Q: What does r²SCAN give for Au5Sn (space group R32)?
A: The V/N is 18 A^3/atom.
Experimentally, Au5Sn (R32) has a volume of 17.88 Å³/atom (diffraction).

Task: estimate the MACE-MPA-0 (machine-learned potential) result for MgGeAl₂In₂Te₈ (space group Cm, #8).
Answer: V/N 31 A^3/atom

Task: estimate the PBEsol result for Lu₂Sc₆SbAs₇ (space group Imm2, #44) (-1% axial strain in the [010] direction).
Answer: V/N 21 A^3/atom

Task: estimate the PBEsol result for Ta₇Pt₆ (space group R-3m, #166) (-0.5% axial strain in the [11-20] direction).
Answer: V/N 16 A^3/atom

Task: estimate the SevenNet-l3i5 (machine-learned potential) result for In₂Ga₂SeTe₃ (space group R3m, #160) (ε_biax = -2.4% in the (0001) plane).
Answer: V/N 27 A^3/atom

Task: estimate the r²SCAN result for AgCd₂GaTe₄ (space group Pm, #6).
Answer: V/N 33 A^3/atom

Q: What does BEEF-vdW give for C₁₆H₂₂Br₆F₂N₂Sn (space group P-1, #2)?
A: The V/N is 14 A^3/atom.
As measured, C16H22Br6F2N2Sn (P-1) has a volume of 12.91 Å³/atom (296 K, diffraction).

Q: What does SevenNet-l3i5 (machine-learned potential) give for FeCo₄Pt₆Zn (space group Pmm2, #25)?
A: The V/N is 14 A^3/atom.

Task: estimate the PBEsol result for Ag₂ZnSiSe₂Te₂ (space group C2, #5) (+2% axial strain in the [100] direction).
Answer: V/N 26 A^3/atom

Q: What does rev-vdW-DF2 give for AuCl3 (space group P21/c) (at 4 GPa)?
A: The V/N is 22 A^3/atom.
Experimentally, AuCl3 (P21/c) at ambient pressure has a volume of 26.81 Å³/atom (diffraction).

Q: What does MACE-MPA-0 (machine-learned potential) give for LaLuV2O8 (space group I-4m2) (-1.6% biaxial strain in the (100) plane)?
A: The V/N is 14 A^3/atom.

Q: What does MACE-MPA-0 (machine-learned potential) give for Pd5AuIn4 (space group Immm)?
A: The V/N is 20 A^3/atom.

Q: What does r²SCAN give for ordered ZnS₀.₆Se₀.₄ (space group R3m, #160) (-1.5% axial strain in the [0001] direction)?
A: The V/N is 21 A^3/atom.

Q: What does PET-MAD-S 1.6+D3(BJ) (machine-learned potential) give for C₈H₁₆N₂O₈S₂ (space group P-1, #2) (at 1.5 GPa)?
A: The V/N is 8 A^3/atom.
In experiments on C8H16N2O8S2 (P-1) at ambient pressure, the volume is 9.32 Å³/atom (295 K, diffraction).

Q: What does r²SCAN give for La₂Ni₄ZnGa₃ (space group P-4m2, #115)?
A: The V/N is 17 A^3/atom.

Task: estimate the PBEsol result for K₂Ti₄O₉ (space group C2/m, #12) (+1.2% axial strain in the [010] direction).
Answer: V/N 13 A^3/atom

Task: estimate the r²SCAN result for Y5CoHg4 (space group P4/mmm) (at 0.5 GPa).
Answer: V/N 24 A^3/atom

Task: estimate the vdW-DF2 result for HfNAt (space group Pmmn).
Answer: V/N 27 A^3/atom

Task: estimate the mBEEF result for Ta₈Si (space group I4/mmm, #139).
Answer: V/N 17 A^3/atom

Q: What does HSE06 give for Rb₄HfS₄ (space group I-42m, #121)?
A: The V/N is 46 A^3/atom.

Q: What does rVV10 give for C₁₄H₁₂O₈S₄ (space group P-1, #2) (ε_biax = -2% in the (001) plane)?
A: The V/N is 11 A^3/atom.
As measured, unstrained C14H12O8S4 (P-1) has a volume of 11.43 Å³/atom (100 K, diffraction).

Task: estimate the SevenNet-0 (machine-learned potential) result for rock-salt InAs (space group Fm-3m).
Answer: V/N 24 A^3/atom
Experimentally, InAs (F-43m) has a volume of 27.79 Å³/atom (diffraction).

Task: estimate the rev-vdW-DF2 result for PbHgSe2 (space group Amm2) (at 4 GPa).
Answer: V/N 24 A^3/atom

Task: estimate the optB88-vdW result for Ag₂HgSnSSe₃ (space group Cm, #8).
Answer: V/N 29 A^3/atom

Q: What does SevenNet-0 (machine-learned potential) give for CoMn₂NbO₆ (space group P1, #1)?
A: The V/N is 12 A^3/atom.

Task: estimate the PET-OMat-S (machine-learned potential) result for H₄MnAs₃NS₆ (space group R3, #146).
Answer: V/N 19 A^3/atom
In experiments on H4MnAs3NS6 (R3), the volume is 17.63 Å³/atom (93 K, diffraction).

Task: estimate the r²SCAN result for B-Ta₂O₅ (ε_biax = +1% in the (100) plane).
Answer: V/N 12 A^3/atom
In experiments on unstrained Ta2O5 (Pmmm), the volume is 12.73 Å³/atom (diffraction).

Task: estimate the PET-OMat-S (machine-learned potential) result for hR24-WB₃.
Answer: V/N 9 A^3/atom

Task: estimate the r²SCAN result for Sr₂Fe₃O₅ (space group Cmmm, #65) (alternating spin-up and spin-down (001) planes).
Answer: V/N 14 A^3/atom

Q: What does r2SCAN+D3(BJ) give for V₂TiReS₈ (space group Pm, #6)?
A: The V/N is 18 A^3/atom.

Q: What does SevenNet-l3i5 (machine-learned potential) give for Ni₂Cu₇ (space group P-31m, #162)?
A: The V/N is 11 A^3/atom.

Task: estimate the PET-OMat-S (machine-learned potential) result for Fe₃PtSi₄ (space group R3, #146).
Answer: V/N 12 A^3/atom